{"formula": "N3Nb2Ta", "sg": "Cm", "case": "(010) facet, d_slab = 7.3 Å", "xc": "r2SCAN", "E_vac − EF [eV]": 4.3}
{"formula": "FeB-type SiTi", "case": "(100) facet, d_slab = 9.7 Å", "xc": "PBE", "E_vac − EF [eV]": 3.0}
{"formula": "NaTl", "case": "thin film exposing the (001) face, t ≈ 8 Å, outermost Na atoms replaced with Mg", "xc": "revPBE+D3(BJ)", "E_vac − EF [eV]": 3.6}
{"formula": "AuBi2", "sg": "Fm-3m", "case": "(111) facet, d_slab = 16.4 Å", "xc": "PW91", "E_vac − EF [eV]": 4.1}
{"formula": "VSe2", "sg": "P-3m1", "case": "sheet, 3 layers", "xc": "LDA", "E_vac − EF [eV]": 5.3, "measured": "VSe2 (P-3m1): work function = 5 eV (film, 1 layer, 300 K, synchrotron photoemission)"}
{"formula": "Ge2Re", "sg": "C2/m", "case": "(100) facet, d_slab = 8.0 Å", "xc": "LDA", "E_vac − EF [eV]": 4.9}
{"formula": "Ba2Si6Sr", "sg": "C2/m", "case": "(010) facet, d_slab = 8.0 Å", "xc": "r²SCAN+D4+SOC", "E_vac − EF [eV]": 3.3}
{"formula": "C2TiW", "case": "thin film exposing the (11-20) face, parent-cubic {110} orientation, thickness of about 8 Å, with replacement of the outermost titanium by zirconium", "xc": "PBE", "E_vac − EF [eV]": 3.6}
{"formula": "Ag3Au", "case": "thin film exposing the (0001) face, thickness t ≈ 10 Å", "xc": "PBE", "E_vac − EF [eV]": 4.6}
{"formula": "GeHfV", "sg": "I4/mmm", "case": "(001) facet, d_slab = 21.6 Å", "xc": "LDA", "E_vac − EF [eV]": 3.5}
{"formula": "BiGeSbSe4", "sg": "R3m", "case": "freestanding sheet, 2 layers thick", "xc": "LDA", "remark": "doubtful", "E_vac − EF [eV]": 5.8}
{"formula": "Au3Mg2", "sg": "P-3m1", "case": "(0001) surface, 5.6 Å film", "xc": "PBEsol", "E_vac − EF [eV]": 3.9}
{"formula": "HfS2Se2Sn", "sg": "Pm", "case": "freestanding sheet, 1L nanosheet", "xc": "r²SCAN+rVV10", "remark": "doubtful", "E_vac − EF [eV]": 6.2}
{"formula": "Cu2NiSn", "sg": "Cmcm", "case": "(001) surface, 6.5 Å film", "xc": "RPBE", "E_vac − EF [eV]": 4.4}
{"formula": "MnP-type PtSi", "case": "(010) facet, d_slab = 3.6 Å", "xc": "optB88-vdW", "E_vac − EF [eV]": 5.2, "measured": "PtSi (Pnma): work function = 5.4 eV (approximate mid-value of reported values)"}
{"formula": "MoN2V", "sg": "P63/mmc", "case": "(11-20) facet, d_slab = 4.2 Å", "xc": "PBE", "E_vac − EF [eV]": 3.9}